Calculated properties

Be-alloyed rock-salt MgO containing 2 Be in place of Mg per 16 formula units, one quasi-random cell, (111) film at +2% biaxial strain, space group P1, pseudocubic axes a ≤ b ≤ c
functional: LDA
remark: not checked against measurements
cell parameter a: 4.179 Å
b lattice parameter: 4.180 Å
cell length c: 4.198 Å
V/Z: 18.32 Å³
max. cell-angle deviation from 90°: 1.6 °

cubic InP (F-43m), under a constant hydrostatic pressure of 8 GPa
functional: r2SCAN
a-axis lattice constant: 5.722 Å
observed: InP (cubic, F-43m) at ambient pressure: a = 5.86 Å

LuRu (Pm-3m)
functional: RPBE
a-axis lattice constant: 3.371 Å
observed: a = 3.329 Å (diffraction)

perovskite-phase SmAlO₃, stress-free, space group Pnma, pseudocubic axes a ≤ b ≤ c
functional: PBEsol
cell parameter a: 3.729 Å
b lattice parameter: 3.735 Å
cell length c: 3.735 Å
V/Z: 52.02 Å³

GaN (wurtzite), Ca content 4.17% and Nb content 2.08% of cation sites, stress-free, one quasi-random Ga45Ca2NbN48 cell
functional: HSE06
remark: not checked against measurements
unit-cell parameter a: 3.216 Å
c-axis length: 5.206 Å

hexagonal GaN (P6₃mc), wurtzite structure, under a constant hydrostatic pressure of 8 GPa
functional: r2SCAN
a-axis lattice constant: 3.147 Å
unit cell dimension c: 5.127 Å

(La, Ta) co-doped rutile TiO₂ with 1 La and 1 Ta on Ti sites in 8 formula units, lowest arrangement found, stress-free, space group P1, the ideal rutile cell's axes a ≤ b
functional: LDA
remark: not checked against measurements; the rutile cell is partly reconstructed
cell parameter a: 4.825 Å
b lattice parameter: 4.842 Å
cell length c: 3.033 Å
V/Z: 35.18 Å³
max. cell-angle deviation from 90°: 6.7 °

ytterbium-doped ZrO₂ in the polar Pca2_1 phase, Yb on 18.8% of cation sites with compensating V_O on 4.69% of O sites, stress-free, one quasi-random Zr26Yb6O61 cell
functional: r2SCAN
remark: not checked against measurements; the polar phase is strongly distorted
unit-cell parameter a: 5.248 Å
unit-cell parameter b: 5.134 Å
c-axis length: 5.151 Å

wurtzite GaN with Zn on 16.7% of the cation sites and Ge on 16.7% of the cation sites, stress-free, one quasi-random Ga32Zn8Ge8N48 cell
functional: LDA
remark: not checked against measurements
unit-cell parameter a: 3.155 Å
c-axis length: 5.148 Å

planar-constrained hexagonal h-ZnO with 8.33% of the cations replaced by Be, stress-free, one quasi-random Zn44Be4O48 cell
functional: r2SCAN+rVV10
remark: not checked against measurements
unit-cell parameter a: 3.339 Å
c-axis length: 4.515 Å

L12 ScPt₃
functional: RPBE
a-axis lattice constant: 4.033 Å
observed: a = 3.958 Å (ordered Cu3Au type)

tetragonal Pt₅TlSi (P4/mmm)
functional: r2SCAN
a-axis lattice constant: 3.970 Å
unit cell dimension c: 7.220 Å

WPt2 (Immm), axes a < b < c
functional: PBEsol
a-axis lattice constant: 2.761 Å
b-axis lattice constant: 3.938 Å
unit cell dimension c: 8.262 Å

wurtzite Al₀.₈₃Sc₀.₁₇N doped with 16.7% In on the cation sites, stress-free, one quasi-random Al32Sc8In8N48 cell
functional: HSE06
remark: not checked against measurements
unit-cell parameter a: 3.245 Å
c-axis length: 5.141 Å

zinc blende GaN with In on 4.17% of the cation sites, stress-free, one quasi-random Ga46In2N48 cell
functional: r2SCAN+rVV10
remark: not checked against measurements
unit-cell parameter a: 4.509 Å

rutile cell of 12 TiO₂ formula units with 2 Ti replaced with Al and 1 O atom removed, one quasi-random cell, stress-free, space group P1, the ideal rutile cell's axes a ≤ b
functional: r2SCAN+rVV10
remark: not checked against measurements
cell parameter a: 4.555 Å
b lattice parameter: 4.556 Å
cell length c: 2.948 Å
V/Z: 30.58 Å³
max. cell-angle deviation from 90°: 1.3 °

CrB-type CaSi
functional: RPBE
a-axis lattice constant: 4.5934 Å
b-axis lattice constant: 10.8702 Å
unit cell dimension c: 3.930 Å
observed: a = 4.59, b = 10.795, c = 3.91 Å (diffraction, on the paper's own axes)

perovskite SrTiO3 with 1 Ti vacancy and 2 O vacancies in 8 formula units, lowest arrangement found, stress-free, space group P1, pseudocubic axes a ≤ b ≤ c
functional: LDA
remark: not checked against measurements
cell parameter a: 3.821 Å
b lattice parameter: 3.823 Å
cell length c: 3.903 Å
V/Z: 57.01 Å³
average cation–anion–cation bond angle between linked octahedra: 167.0 °
max. cell-angle deviation from 90°: 0.4 °

perovskite cell of 4 SrTiO₃ units with 1 of its titanium atoms replaced by zirconium, (110) film at +2% biaxial strain, space group P1, pseudocubic axes a ≤ b
functional: r2SCAN+rVV10
remark: not checked against measurements; for one orientation of the dopants
cell parameter a: 3.963 Å
b lattice parameter: 3.966 Å
cell length c: 4.032 Å
V/Z: 63.33 Å³
average cation–anion–cation bond angle between linked octahedra: 167.2 °
max. cell-angle deviation from 90°: 2.0 °

cubic rocksalt (B1) AlN with 8.33% lanthanum substitution on the cation sublattice, stress-free, one quasi-random Al44La4N48 cell
functional: PBEsol
remark: not checked against measurements
unit-cell parameter a: 4.213 Å

B3 (zinc blende) Al₀.₇₅Sc₀.₂₅N containing 18.8 at.% substitutional Ca (cation-site basis) and 6.25% compensating V_N (N-site basis), stress-free, one quasi-random Al27Sc12Ca9N45 cell
functional: LDA
remark: not checked against measurements
unit-cell parameter a: 4.587 Å

zinc blende ZnO with uncompensated vacancies on 6.25% of the O sites, stress-free, Zn48O45 cell
functional: r2SCAN+rVV10
remark: not checked against measurements
unit-cell parameter a: 4.494 Å

180° domain wall on the (11-20) plane in wurtzite Al₀.₆₆₇Mg₀.₁₆₇Ti₀.₁₆₇N, the armchair inversion boundary, one random arrangement of 240 sites
functional: r2SCAN+rVV10
monodomain lattice parameter a: 3.184 Å
c-axis lattice constant of the single-domain state: 5.008 Å

hexagonal Y₅Ge₃C (P6₃/mcm)
functional: r2SCAN
a-axis lattice constant: 8.482 Å
unit cell dimension c: 6.517 Å

planar-constrained hexagonal h-Al₀.₇₅Sc₀.₂₅N with 16.7% of the cations replaced by La, clamped to the wurtzite phase's (0001) plane at -1% biaxial strain, one quasi-random Al28Sc12La8N48 cell
functional: r2SCAN
remark: not checked against measurements
unit-cell parameter a: 3.336 Å
c-axis length: 5.260 Å

wurtzite ZnO doped with 33.3% Mg on the cation sites, (0001) film at -3% biaxial strain, one quasi-random Zn32Mg16O48 cell
functional: r2SCAN
remark: not checked against measurements
unit-cell parameter a: 3.150 Å
c-axis length: 5.326 Å

layered hexagonal polymorph of Al₀.₆₇Sc₀.₃₃N (kept unbuckled) containing 8.33% beryllium in its cation sublattice and 8.33% oxygen in its anion sublattice, stress-free, one quasi-random Al28Sc16Be4N44O4 cell
functional: PBEsol
remark: not checked against measurements
unit-cell parameter a: 3.393 Å
c-axis length: 4.310 Å

HfO₂ (Pca2₁) doped with Ti at 6.25% of the cation sublattice, (001) film at +1% biaxial strain, one quasi-random Hf30Ti2O64 cell
functional: LDA
remark: not checked against measurements
unit-cell parameter a: 5.222 Å
unit-cell parameter b: 5.008 Å
c-axis length: 4.951 Å

perovskite-phase KNbO₃, (001) film at +2% biaxial strain, space group Amm2, pseudocubic axes a ≤ b
functional: LDA
remark: not checked against measurements
cell parameter a: 4.043 Å
b lattice parameter: 4.043 Å
cell length c: 3.906 Å
V/Z: 63.86 Å³
average cation–anion–cation bond angle between linked octahedra: 171.1 °

rutile cell of 8 TiO₂ formula units with 2 Ti replaced with Ga and 1 O atom removed, lowest arrangement found, (001) film at +2% biaxial strain, space group P1, the ideal rutile cell's axes a ≤ b
functional: r2SCAN+rVV10
remark: not checked against measurements
cell parameter a: 4.673 Å
b lattice parameter: 4.673 Å
cell length c: 2.938 Å
V/Z: 32.06 Å³
max. cell-angle deviation from 90°: 1.8 °

planar-constrained hexagonal h-Al₀.₆₇Sc₀.₃₃N with 16.7% of the cations replaced by B, clamped to the wurtzite phase's (0001) plane at 0% biaxial strain, one quasi-random Al24Sc16B8N48 cell
functional: r2SCAN+rVV10
remark: not checked against measurements
unit-cell parameter a: 3.218 Å
c-axis length: 4.728 Å

B3-type AlN with Lu at 50% cation-site occupancy, stress-free, one quasi-random Al24Lu24N48 cell
functional: r2SCAN+rVV10
remark: not checked against measurements
unit-cell parameter a: 4.725 Å